Crystal & Space group & System & Theory & Remark & Cell volume per atom [A^3/atom] & observed \\
\hline
InAl$_3$P$_3$As & P3m1 & - & hybrid DFT (HSE06) & - & 22.3 & - \\
Sc$_3$Cu$_2$Al & P4/mmm & - & DFT (PBEsol) & - & 17.3 & - \\
LiSrBi & P4/nmm & - & PET-OMat-S (machine-learned potential) & - & 29.8 & - \\
Sc$_2$Cu$_2$S$_2$TeSe & Cm & - & HISS & - & 21.2 & - \\
ordered BaS$_{0.2}$Se$_{0.8}$ & Immm & uniaxially strained by +0.8% along [010] & PET-OMat-S (machine-learned potential) & - & 36.8 & - \\
ZnCdSSe & Cm & biaxial ε$_∥$ = +0.5%, (001) plane & Stillinger-Weber (force field) & - & 23.9 & - \\
KAgZrF6 & P312 & at 10 GPa & HSE12+SOC & - & 14.6 & - \\
BeMg$_2$O$_3$ & Imm2 & - & r²SCAN+D3(BJ)-ATM & - & 9.9 & - \\
GaAl$_2$P$_2$As & I$\bar{4}$m2 & biaxial ε$_∥$ = +3%, (001) plane & r²SCAN+D3(BJ) & - & 21.7 & - \\
GaAl$_2$N$_3$ & P3m1 & under 3 GPa & mBEEF & - & 10.5 & - \\
Hf$_3$Si$_2$ & P4/mbm & biaxial ε$_∥$ = +1%, (001) plane & DFT (PBEsol) & - & 17.7 & - \\
Ge$_{2}$La$_{2}$TaZr & Immm & - & hybrid DFT (HSE06) & - & 24.6 & - \\
ordered PtS$_{1.5}$Te$_{0.5}$ & P3m1 & - & HSE06+D3(BJ) & doubtful: it relaxed to a cell whose proportions differ from the given one's by over 8% & 18.1 & - \\
La$_3$In$_2$ & Immm & biaxial ε$_∥$ = -3.6%, (010) plane & BLYP & doubtful: it relaxed to a cell whose proportions differ from the given one's by over 8% & 34.0 & - \\
ordered Rb$_{0.5}$Li$_{0.5}$Br & Immm & uniaxially strained by -0.75% along [100] & MACE-MPA-0 (machine-learned potential) & - & 33.2 & unstrained Rb0.5Li0.5Br (Cmcm): volume = 31.56 Å³/atom (diffraction) \\
BaCaCu$_2$Ag$_2$ & P$\bar{3}$m1 & - & r²SCAN+SOC & - & 24.0 & - \\